Simulation summary

Within DFT-PBEsol, monoclinic TaTi₃Hf₂N₆ (Cm) is found to have a cell volume per atom of 10 Å^3/atom.
cubic SnInK (F4̄3m) was studied in DFT-PBE, where its cell volume per atom equals 35 Å^3/atom.
cubic iron platinum (Pm3̄m) was studied in DFT (LDA) (remark: not the ground state), where its cell volume per atom equals 13 Å^3/atom. As measured, FePt (P4/mmm) has a volume of 13.80 Å³/atom (diffraction).
Within PET-MAD-S 1.6 (machine-learned potential), rhombohedral ordered LiCl₀.₅I₀.₅ (R3̄m) (under biaxial strain of -2.4% in the (101̄0) plane) is found to have a cell volume per atom of 21 Å^3/atom.
Within PET-OMat-S (machine-learned potential), rhombohedral CdPbSeTe (R3m) (-0.8% strain applied along the [0001] axis) is found to have a cell volume per atom of 29 Å^3/atom.
Within PET-MAD-S 1.6 (machine-learned potential), tetragonal Ni₂LaP₂ (I4/mmm) (remark: doubtful: it relaxed to a cell whose proportions differ from the given one's by over 8%) is found to have a cell volume per atom of 16 Å^3/atom. Measurements on it find a volume of 15.47 Å³/atom (diffraction).
Within DFT-PBE, Y6TeO12 (R-3) is found to have a cell volume per atom of 14 Å^3/atom.
BaSnGe3O9 (P-6c2) (+3.6% biaxial strain in the (10-10) plane) was studied in rigid-ion Morse (force field), where its cell volume per atom equals 17 Å^3/atom. In experiments on unstrained BaSnGe3O9 (P-6c2), the volume is 15.04 Å³/atom (diffraction).
Within DFT-PBEsol, trigonal palladium ditelluride (P3̄m1) (at a pressure of 3 GPa) is found to have a cell volume per atom of 23 Å^3/atom. In experiments on PdTe2 (P-3m1) at ambient pressure, the volume is 23.90 Å³/atom (113 K, diffraction).
Within DFT-PBE, rhombohedral SnZrHf₂O₈ (R3m) is found to have a cell volume per atom of 11 Å^3/atom.
Within DFT-r2SCAN, monoclinic Ta₆CN₂ (C2/m) (under biaxial strain of +1.2% in the (001) plane) is found to have a cell volume per atom of 14 Å^3/atom.
Within DFT (LDA), trigonal Cd₂MgS₃ (P3m1) is found to have a cell volume per atom of 24 Å^3/atom.
Al3NAs2 (P3m1) was studied in MACE-MPA-0 (machine-learned potential), where its cell volume per atom equals 19 Å^3/atom.
tetragonal PdSrO₂ (P4/mmm) (under biaxial strain of +1% in the (100) plane) was studied in DFT-PBEsol, where its cell volume per atom equals 14 Å^3/atom.
6H-silicon carbide was studied in PET-OMat-S (machine-learned potential), where its cell volume per atom equals 10 Å^3/atom. In experiments on it, the volume is 10.36 Å³/atom (6-layer polytype, diffraction).
Within PET-MAD-S 1.6 (machine-learned potential), monoclinic Al₂Ga₃InN₆ (Cm) (under biaxial strain of +0.5% in the (001) plane) is found to have a cell volume per atom of 12 Å^3/atom.
tetragonal SnHfSe₄ (P4̄m2) (at a pressure of 0.5 GPa) was studied in PET-OMat-S (machine-learned potential), where its cell volume per atom equals 25 Å^3/atom.
Within DFT (LDA), tetragonal Sn₄PbSeTe₄ (I4/mmm) (under biaxial strain of -1% in the (001) plane) is found to have a cell volume per atom of 29 Å^3/atom.
Within SevenNet-0 (machine-learned potential), orthorhombic Ni₃CoFe₂B₆ (Amm2) is found to have a cell volume per atom of 8 Å^3/atom.
cubic gadolinium dodecaboride (Fm3̄m) was studied in MACE-MPA-0 (machine-learned potential), where its cell volume per atom equals 8 Å^3/atom.
monoclinic Ni₃Pd₂Co (C2) (-2% strain applied along the [001] axis) was studied in MACE-MPA-0 (machine-learned potential), where its cell volume per atom equals 13 Å^3/atom.
Within DFT (LDA), tetragonal ordered PbS₀.₅Se₀.₅ (P4/mmm) is found to have a cell volume per atom of 26 Å^3/atom.
Within DFT-PBE, Ba2ZrTiO6 (P4/mmm) (-3% biaxial strain in the (001) plane) is found to have a cell volume per atom of 14 Å^3/atom.
Within DFT-r2SCAN, orthorhombic Ge₃Si₁₁ (Imm2) (+1.5% strain applied along the [100] axis) is found to have a cell volume per atom of 21 Å^3/atom.
Ti2VWSi8 (C222) was studied in DFT-PBE, where its cell volume per atom equals 14 Å^3/atom.
Within DFT (LDA), cubic lithium niobate is found to have a cell volume per atom of 12 Å^3/atom. In experiments on LiNbO3 (R3c), the volume is 10.55 Å³/atom (diffraction).
Within PET-MAD-S 1.6 (machine-learned potential), rhombohedral Al₂Zr₅C₃ (R3̄m) (under biaxial strain of +1% in the (0001) plane) is found to have a cell volume per atom of 17 Å^3/atom.
tetragonal Mn₃BN₃ (P4/mmm) was studied in PET-OMat-S (machine-learned potential), where its cell volume per atom equals 9 Å^3/atom.
Within DFT-PBEsol, CoNi3SiGe3 (Pm) is found to have a cell volume per atom of 13 Å^3/atom.
fcc tin (-1.2% strain applied along the [111] axis) was studied in GFN1-xTB (tight binding), where its cell volume per atom equals 20 Å^3/atom. In experiments on unstrained Sn (I41/amd), the volume is 27.05 Å³/atom (diffraction).
Si2N2O (Cmc21) (-0.8% biaxial strain in the (001) plane) was studied in DFT-PBEsol, where its cell volume per atom equals 12 Å^3/atom. Measurements on unstrained Si2N2O (Cmc21) find a volume of 11.70 Å³/atom (diffraction).
Within PET-OMat-S (machine-learned potential), orthorhombic Sn₂Ni₂Cu₃Ag (Pmm2) (+0.75% strain applied along the [100] axis) is found to have a cell volume per atom of 15 Å^3/atom.